[PBE] CdS (cadmium sulfide), (110) film, t ≈ 15 Å, outermost S atoms replaced with Se: ionization energy = 5.7 eV
[PBEsol] GeTiO₃, germanium-site antimony (Sb_{Ge}) in a sheet, 25% Sb substitution: height between the outermost atoms = 4.141 Å, change in area per atom = 0.519 %
[rev-vdW-DF2] α-GeSe (Pnma), sheet, 1-layer slab: ionization energy = 4.7 eV; vs lab value: GeSe (orthorhombic (GeS-type, Pnma)): ionisation energy 5.47 eV (photoemission)
[HSE06@PBE] HfSSe (C2/m), sheet, 1-layer slab: calculated band gap = 1.5 eV
[PBEsol] Ti-Mo compound TiMo₆ (C2/m), (110) face, 8.6 Å thick film: density of states within about 0.2 eV of the Fermi level = 0.911 states/eV per atom
[LDA] ordered Ta₀.₅Nb₀.₅As₀.₅P₀.₅ (Imm2), (010) face, 6.8 Å thick film (remark: doubtful: it includes the strain energy of another functional's geometry): surface energy = 2.8 J/m2
[PBEsol] Ba₂ZrPbO₆ (barium zirconium lead oxide) (Fm-3m), barium-site lanthanum (La_{Ba}), 1 of 8 replaced: lattice constant a = 8.488 Å, mean distance from the doped site to its 12 nearest neighbours = 2.872 Å, change in volume per atom = 0.790 %
[r2SCAN+rVV10+SOC] SnPtS₄ (tin platinum sulfide) (P2/m): mean electron mass = 0.56 m_e
[r²SCAN] rock-salt MgS (Fm-3m): lattice constant a = 5.204 Å; vs lab value: a = 5.203 Å (powder, X-ray diffraction)
[r²SCAN] ordered Sn₀.₂₅Si₀.₇₅ (P3m1), tin-site bismuth (Bi_{Sn}), 1 of 9 replaced: substitution energy = 1.1 eV
[r2SCAN+D3(BJ)] Al3PAs2 (P3m1), (11-20) surface, 8.0 Å film (remark: doubtful: it includes the strain energy of another functional's geometry): surface energy = 1.0 J/m2
[PBE+D4] hexagonal InN, (11-20) face, 3.5 Å thick film: calculated smallest direct gap = 1.280 eV; vs lab value: bulk InN (P63mc): band gap 0.7 eV (300 K, direct)